Simulation summary

When Cl (elemental chlorine) in Fmmm, No. 69 (at a pressure of 2 GPa) is calculated with DFT-LDA, the atomic volume is 22.0 A^3/atom. Measurements on Cl (Cmce) at ambient pressure find a volume of 29.05 Å³/atom (diffraction).
We ran r²SCAN+SOC on BeZnSi2Bi4 in I-4, No. 82 and found that its atomic volume is 29.0 A^3/atom.
When InCdWF6 in P312, No. 149 is calculated with WC (remark: doubtful: the cells may be in different spin or electronic states, so their differences needn't come from the stated change), the atomic volume is 20.8 A^3/atom.
We ran MS0 on KSrMg4 in F-43m and found that its atomic volume is 32.7 A^3/atom.
We ran r2SCAN meta-GGA on Mg3CaSe4 in Cm, No. 8 (-1.2% [010] uniaxial strain) and found that its atomic volume is 28.3 A^3/atom.
When PbNb2O6 (lead niobate) in C2/m, No. 12 is calculated with vdW-DF2, the atomic volume is 15.9 A^3/atom. In experiments on PbNb2O6 (R3m), the volume is 13.62 Å³/atom (diffraction).
We ran DFT (PBEsol) on In4NP3 in Cm, No. 8 and found that its atomic volume is 22.6 A^3/atom.
When CuMgRbSe2 in Cmme, No. 67 is calculated with MACE-MPA-0 (machine-learned potential), the atomic volume is 28.6 A^3/atom.